DFT results

Task: estimate the LDA result for tantalum diarsenide (TaAs<sub>2</sub>) (I4/mmm, tetragonal).
Answer: computed electronic band gap 0.0 eV

Q: What does LDA give for a two-dimensional crystal of carbon (C) (under an in-plane biaxial strain of +4.8%)?
A: The computed electronic band gap is 0.0 eV.

Task: estimate the PBEsol result for iron cobalt silicide (FeCoSi<sub>4</sub>) (R-3m, rhombohedral) (-1.2% strain applied along the [1-100] axis).
Answer: computed electronic band gap 0.0 eV

In the lab, CoAl (Pm-3m) shows a band gap of 0 eV (metallic, no gap).
Q: What does PW91 give for CsCl-type cobalt monoaluminide?
A: The computed electronic band gap is 0.0 eV.

Q: What does HSE06@PBE give for ordered Sn<sub>0.25</sub>Si<sub>0.75</sub>C (P-43m, cubic) (+0.8% strain applied along the [111] axis)?
A: The computed electronic band gap is 2.4 eV.

Task: estimate the PBE0@PBE result for Al1 As1 Ga2 Sb2 (Imm2, orthorhombic) (-1% (001) biaxial strain).
Answer: computed electronic band gap 1.5 eV

Q: What does BLYP give for Ge1 O8 Sn2 Zn2 (C2/m, monoclinic)?
A: The computed electronic band gap is 1.3 eV.

In the lab, In0.25Ga0.75As (alloy, F-43m) shows a band gap of 1.18 eV (film, strained on GaAs, optical measurement).
Task: estimate the PBE0 result for Ga3InAs4 (P-43m).
Answer: computed electronic band gap 1.6 eV

Task: estimate the r2SCAN result for ordered AlP<sub>0.5</sub>As<sub>0.5</sub> (R3m, rhombohedral) ((11-20) in-plane biaxial strain of +2.25%, no out-of-plane cell relaxation).
Answer: computed electronic band gap 1.7 eV

Task: estimate the PBEsol result for the Mn-Fe-Co compound MnFeCo (I4mm, tetragonal) (+2% strain applied along the [100] axis).
Answer: computed electronic band gap 0.0 eV

Q: What does LDA give for the Y-Pt-Ga compound YPtGa (P-62m, hexagonal)?
A: The computed electronic band gap is 0.0 eV.

Q: What does PBE give for indium gallium aluminum antimonide (InGa<sub>2</sub>AlSb<sub>4</sub>) (Cm, monoclinic) (at a pressure of 6 GPa)?
A: The computed electronic band gap is 0.2 eV.

Task: estimate the PBE result for Tl2Ba2CuO6 (I4/mmm) (-1.5% biaxial strain in the (100) plane).
Answer: computed electronic band gap 0.0 eV

Q: What does PBE give for rhombohedral Ca3SiO5 (R3m)?
A: The computed electronic band gap is 3.3 eV.

As measured, ZrSiO4 (amorphous) has a band gap of 6.0 eV.
Task: estimate the HSE06@PBE result for ZrSiO4 (P-421m).
Answer: computed electronic band gap 4.8 eV

Task: estimate the r2SCAN result for C4 Nb1 Si2 Ta1 (P3m1, trigonal) (P3m1 configuration, 30% heteroatomic pairs).
Answer: computed electronic band gap 0.0 eV

Q: What does HSEsol give for Hg1 Mg1 Se1 Te1 (P3m1, trigonal)?
A: The computed electronic band gap is 0.6 eV.

Task: estimate the RPBE result for orthorhombic sodium borofluoride (+1% (100) biaxial strain).
Answer: computed electronic band gap 7.8 eV

Experimentally, BiSbSe2Te (alloy, R-3m) has a band gap of 0.16 eV (300 K, onset of infrared transmittance).
Q: What does HSE06 give for BiSbSe2Te (R3m)?
A: The computed electronic band gap is 0.7 eV.

Task: estimate the HSE06@PBE result for ordered Ge<sub>1.5</sub>Si<sub>1.5</sub>N<sub>4</sub> (R3, rhombohedral) (-3.6% strain applied along the [0001] axis).
Answer: computed electronic band gap 4.5 eV

Q: What does LDA give for Ge1 Sc4 Sn1 Te8 (C222, orthorhombic)?
A: The computed electronic band gap is 0.2 eV.

Task: estimate the PBE+D3(BJ) result for C1 Ge2 O2 (I-4m2, tetragonal).
Answer: computed electronic band gap 1.4 eV

Task: estimate the HSE06@PBE result for ordered Si<sub>0.5</sub>Ge<sub>2.5</sub>N<sub>4</sub> (Pm, monoclinic).
Answer: computed electronic band gap 3.8 eV

Task: estimate the HSE06@PBE result for LaBiAl2O6 (P4/nbm).
Answer: computed electronic band gap 4.3 eV